Calculated properties

Crystal	Space group	Case	Theory	Remark	ΔE$_{f}$ [eV/atom]	expt.
Y$_{2}$ScGaN$_{4}$	R3m	-	DFT-PBE	doubtful: it includes the strain energy of another functional's geometry	-1.30	-
SnGeO$_{4}$	P2	-	DFT-PBE	-	-1.45	-
Cr$_{2}$Br$_{5}$Cl	-	nanosheet	DFT-PBEsol	-	-0.96	-
monoclinic GaTe	C2/m	sheet, 1 layer	r²SCAN+D3(BJ)	-	-0.35	-
Cu$_{3}$PtAl$_{12}$	Im$\bar{3}$m	-	DFT-PBE	-	-0.16	-
Ga$_{2}$TeSe	P$\bar{3}$m1	-	PBE+D3(BJ)	-	-0.40	-
K2Cu2Cl3Br3	Cm	-	PET-OMat-S (machine-learned potential)	-	-1.11	-
KH$_{2}$OBr$_{2}$Cl	Pc	-	DFT-PBEsol	-	-1.05	-
Mg$_{4}$SnSiO$_{8}$	F$\bar{4}$3m	-	DFT-r2SCAN	-	-2.72	-
mullite-type Bi$_{2}$Al$_{4}$O$_{9}$	-	-	MACE-MPA-0 (machine-learned potential)	-	-2.61	-
NaAgSc$_{2}$TeSe$_{3}$	Pmmm	-	DFT-r2SCAN	-	-1.26	-
MgZn$_{2}$HgSe$_{4}$	Pmm2	-	DFT-PBE	-	-0.70	-
In$_{3}$AlO$_{6}$	R3	-	TPSS	doubtful: it includes the strain energy of another functional's geometry	-1.94	-
NbO$_{2}$	C2/m	-	DFT-r2SCAN	-	-2.80	NbO2 (I41/a): formation enthalpy = -194 kcal/mol (298 K)
normal spinel MgIn$_{2}$O$_{4}$	-	-	DFT-PBE	-	-1.89	-
ZrTiO$_{4}$	I4$_{1}$/amd	-	DFT-r2SCAN	doubtful: it includes the strain energy of another functional's geometry	-3.47	ZrTiO4 (alloy, Pbcn): formation enthalpy = -2024 kJ/mol (298 K, oxide-melt solution calorimetry)
Ge$_{2}$SeS$_{3}$	Cm	-	PBE+D3(BJ)	-	-0.33	-
In$_{4}$AlGaAs$_{2}$Sb$_{4}$	Cm	-	PET-OMat-S (machine-learned potential)	-	-0.15	-
CdZn3S2Se2	P3m1	-	PET-OMat-S+D3(BJ) (machine-learned potential)	-	-0.69	-
paraelectric LiTaO$_{3}$	-	-	DFT-PBEsol	-	-2.78	LiTaO3 (rhombohedral, R3c): formation enthalpy = -1416 kJ/mol (powder, 298 K, oxide melt solution calorimetry with thermochemical cycle)
In$_{2}$Ga$_{2}$PSb$_{3}$	R3m	-	SevenNet-l3i5 (machine-learned potential)	-	-0.10	-
NbW$_{2}$V$_{3}$C$_{3}$	R3	-	DFT-r2SCAN	-	-0.44	-
Cd$_{2}$Zn$_{3}$S$_{4}$Se	R3m	-	MS2	doubtful: it includes the strain energy of another functional's geometry	-0.66	-
CdZnCl$_{2}$Br$_{2}$	Cm	nanosheet, 1-layer	r²SCAN+D3(BJ)	-	-1.22	-